[r²SCAN+rVV10] SnO (space group Pca2₁, orthorhombic), -1.5% uniaxial strain along [100]: cell length a = 5.259 Å, b lattice parameter = 5.624 Å, c lattice constant = 5.069 Å, calculated density = 5.968 g/cc, ⟨dNN⟩ = 2.109 Å, d_min(O–first shell) = 2.109 Å; vs measured: unstrained SnO (P4/nmm): density = 6.45 g/cm³ (given as specific gravity)
[PBEsol] Fe₂Ni (space group Immm, orthorhombic), -1% biaxial strain in the (010) plane: cell length a = 2.480 Å, b lattice parameter = 3.436 Å, c lattice constant = 7.727 Å, calculated density = 8.592 g/cc, ⟨dNN⟩ = 2.474 Å, d_min(Ni–first shell) = 2.474 Å
[HSE06] 36H-SiC, -2.25% biaxial strain in the (0001) plane: cell length a = 3.004 Å, c lattice constant = 90.90 Å, calculated density = 3.373 g/cc, ⟨dNN⟩ = 1.850 Å, d_min(Si–first shell) = 1.849 Å, longest Si bond length in the first coordination shell = 1.885 Å; vs measured: unstrained SiC (6H, P63mc): density = 3.21 g/cm³; unstrained SiC (P3m1): a = 3.078, c = 90.65 Å (diffraction)
[r²SCAN] Mn₈Ge (space group I4/mmm, tetragonal), +1.6% biaxial strain in the (001) plane: cell length a = 7.570 Å, c lattice constant = 3.434 Å, calculated density = 8.644 g/cc, ⟨dNN⟩ = 2.368 Å, d_min(Mn–first shell) = 2.319 Å, longest Mn bond length in the first coordination shell = 2.683 Å
[r²SCAN] HfCoNiSi₂ (space group Cccm, orthorhombic), +2.4% biaxial strain in the (001) plane: cell length a = 5.334 Å, b lattice parameter = 9.877 Å, c lattice constant = 5.162 Å, calculated density = 8.603 g/cc, ⟨dNN⟩ = 2.372 Å, d_min(Ni–first shell) = 2.275 Å
[PBEsol] VAu₂ (space group Cmcm, orthorhombic), -1% biaxial strain in the (001) plane: cell length a = 8.333 Å, b lattice parameter = 4.731 Å, c lattice constant = 4.801 Å, calculated density = 15.61 g/cc, ⟨dNN⟩ = 2.718 Å, d_min(V–first shell) = 2.718 Å; vs measured: VAu2 (Cmcm): a = 8.482, b = 4.81, c = 4.684 Å (diffraction, on the paper's own axes)
[r²SCAN] Sr₂CdGeN (space group P2₁/m, monoclinic): cell length a = 7.591 Å, b lattice parameter = 3.838 Å, c lattice constant = 9.027 Å, calculated density = 4.975 g/cc, ⟨dNN⟩ = 2.433 Å, conventional-cell β = 108.2 degrees
[r²SCAN] Ni6AlTe2 (space group I4mm), -1.5% uniaxial strain along [001]: cell length a = 3.728 Å, c lattice constant = 18.53 Å, calculated density = 8.183 g/cc, ⟨dNN⟩ = 2.480 Å, d_min(Ni–first shell) = 2.465 Å, longest Ni bond length in the first coordination shell = 2.664 Å
[r²SCAN+D3(BJ)] C3H7NO2 (space group P-1): cell length a = 5.002 Å, b lattice parameter = 6.824 Å, c lattice constant = 7.229 Å, calculated density = 1.282 g/cc, ⟨dNN⟩ = 1.114 Å
[r²SCAN] H₂V₂O₅ (space group C2/m, monoclinic), +1.2% biaxial strain in the (001) plane: cell length a = 12.12 Å, b lattice parameter = 2.911 Å, c lattice constant = 4.829 Å, calculated density = 3.592 g/cc, ⟨dNN⟩ = 1.388 Å, d_min(O–first shell) = 1.011 Å; vs measured: H2V2O5 (C2/m): a = 12.208, b = 2.997, c = 4.84 Å (nanostructure, powder X-ray diffraction, on the paper's own axes)
[r²SCAN] Mg2ZrTiO6 (space group R3): cell length a = 5.174 Å, c lattice constant = 28.00 Å, calculated density = 4.354 g/cc, ⟨dNN⟩ = 1.968 Å, d_min(O–first shell) = 1.878 Å, longest O bond length in the first coordination shell = 2.220 Å
[r²SCAN] Ga5P2AsSb2 (space group I-4m2): cell length a = 4.079 Å, c lattice constant = 28.81 Å, calculated density = 5.051 g/cc, ⟨dNN⟩ = 2.476 Å, d_min(Sb–first shell) = 2.593 Å, longest Sb bond length in the first coordination shell = 2.600 Å
[r²SCAN+D3(BJ)] SnZnO₂ (space group P2₁/m, monoclinic), at 5 GPa: cell length a = 4.657 Å, b lattice parameter = 3.294 Å, c lattice constant = 7.197 Å, calculated density = 6.569 g/cc, ⟨dNN⟩ = 2.020 Å, d_min(Sn–first shell) = 2.087 Å
[r²SCAN] TaIrGe (space group P4̄2m, tetragonal): cell length a = 6.117 Å, c lattice constant = 5.858 Å, calculated density = 13.51 g/cc, ⟨dNN⟩ = 2.599 Å
[PBEsol] Ta3Ru4Cu (space group Pmmm): cell length a = 3.247 Å, b lattice parameter = 4.261 Å, c lattice constant = 8.559 Å, calculated density = 14.17 g/cc, ⟨dNN⟩ = 2.621 Å
[r²SCAN] Ba₃SrCu₄O₈ (space group Cm, monoclinic), +2% biaxial strain in the (010) plane: cell length a = 7.914 Å, b lattice parameter = 7.944 Å, c lattice constant = 8.589 Å, calculated density = 5.577 g/cc, ⟨dNN⟩ = 2.096 Å, d_min(Cu–first shell) = 1.889 Å
[r²SCAN] MgTi₄N₅ (space group Immm, orthorhombic): cell length a = 3.001 Å, b lattice parameter = 4.225 Å, c lattice constant = 15.01 Å, calculated density = 4.986 g/cc, ⟨dNN⟩ = 2.108 Å
[r²SCAN] AuSnSb (space group P4̄3m, cubic): cell length a = 6.778 Å, calculated density = 9.329 g/cc, ⟨dNN⟩ = 2.922 Å, shortest interatomic distance involving Au = 2.895 Å
[r²SCAN] TaPt₆Sn (space group P4/mmm, tetragonal): cell length a = 3.993 Å, c lattice constant = 8.047 Å, calculated density = 19.03 g/cc, ⟨dNN⟩ = 2.776 Å, d_min(Sn–first shell) = 2.823 Å, longest Sn bond length in the first coordination shell = 2.909 Å
[r²SCAN] BaNi₂Ga₅ (space group Immm, orthorhombic): cell length a = 4.073 Å, b lattice parameter = 6.980 Å, c lattice constant = 10.22 Å, calculated density = 6.896 g/cc, ⟨dNN⟩ = 2.500 Å
[PBEsol] CdMnS₂ (space group Cm, monoclinic), +1% biaxial strain in the (100) plane: cell length a = 6.778 Å, b lattice parameter = 4.048 Å, c lattice constant = 6.978 Å, calculated density = 4.262 g/cc, ⟨dNN⟩ = 2.398 Å, d_min(Cd–first shell) = 2.505 Å
[PBEsol] CrAu₂Ni (space group I4̄m2, tetragonal), -1.2% uniaxial strain along [110]: cell length a = 3.803 Å, c lattice constant = 7.949 Å, calculated density = 14.58 g/cc, ⟨dNN⟩ = 2.672 Å, d_min(Au–first shell) = 2.672 Å, longest Au bond length in the first coordination shell = 2.750 Å
[PBEsol] LaSe₂ (space group P4/nmm, tetragonal): cell length a = 4.170 Å, c lattice constant = 8.540 Å, calculated density = 6.637 g/cc, ⟨dNN⟩ = 3.013 Å
[r²SCAN] In₂Ga₃P₄Sb (space group R3m, rhombohedral), -3% uniaxial strain along [11-20]: cell length a = 4.083 Å, c lattice constant = 50.39 Å, calculated density = 4.788 g/cc, ⟨dNN⟩ = 2.424 Å, d_min(In–first shell) = 2.508 Å, longest In bond length in the first coordination shell = 2.560 Å